Simulation summary

| Crystal | Symmetry | System | experiment | Method | Remark | Result |
|---|---|---|---|---|---|---|
| orthorhombic O7 Ta1 Y3 | C222_1 | +2% uniaxial strain along [010] | - | r2SCAN meta-GGA | - | theoretical band gap Eg 4.0 eV |
| tetragonal O8 Ti1 Zr3 | P-4m2 | - | - | SevenNet-0+D3(BJ) (machine-learned potential) | - | heat of formation -3.3 eV atom⁻¹ |
| TiSn2S4Se2 | P3m1 | - | - | HSEsol | - | theoretical band gap Eg 0.8 eV |
| NbSi3C2Ge2 | P3m1 | - | - | MACE-MPA-0 (machine-learned potential) | - | incompressibility 130 GPa |
| monoclinic hafnium(IV) silicate (HfSiO4) | P2_1 | - | HfSiO4 (I41/amd): volume 10.73 Å³/atom (diffraction) | DFT (PBEsol) | - | atomic volume 21 Å³/atom |
| rhombohedral C7 Ta3 Ti2 V2 | R-3m | -1.5% biaxial strain in the (11-20) plane | - | DFT (PBEsol) | - | D(E) averaged from about 0.4 eV below to about 0.4 eV above EF 0.349 states/eV per atom; elastic strain energy 9.545 meV per atom; average in-plane stress (tensile positive) -10.42 GPa |
| orthorhombic Ba1 O6 Sr1 Zr2 | Amm2 | +0.8% biaxial strain in the (100) plane | - | HSE06@PBE | - | theoretical smallest direct gap 5.450 eV |
| rhombohedral chromic oxide (Cr2O3) | R-3c | +0.5% biaxial strain in the (11-20) plane | unstrained Cr2O3 (R-3c): volume 9.62 Å³/atom (diffraction) | rigid-ion Morse (force field) | - | atomic volume 10 Å³/atom |
| cubic Bi1 N2 Sb1 Sr6 | Fm-3m | - | - | PET-OMAD-S (machine-learned potential) | - | heat of formation -1.0 eV atom⁻¹ |
| β-LiAl | Fd-3m | - | - | DFT-LDA | - | D(E) averaged from about 0.2 eV below to about 0.2 eV above EF 0.171 states/eV per atom; average Fermi velocity 5.271 10⁵ m/s |
| rhombohedral Al3 In1 O6 | R3 | - | - | DFT (PBEsol) | - | elastic modulus C13 111.8 GPa; elastic modulus C33 354.8 GPa; elastic modulus C44 105.1 GPa; Poisson's ratio (Voigt–Reuss–Hill average) 0.269; isotropic aggregate VP 8.502 km/s; transverse wave speed cT in a polycrystalline solid 4.777 km/s |
| tetragonal yttrium orthotantalate (YTaO4) | P-4m2 | - | YTaO4 (M fergusonite (monoclinic)): highest zone-centre phonon 825 cm⁻¹ (Raman-active modes only, Raman spectroscopy) | SevenNet-l3i5 (machine-learned potential) | without LO-TO splitting | maximum zone-center phonon frequency (no LO-TO splitting) 653 cm⁻¹ |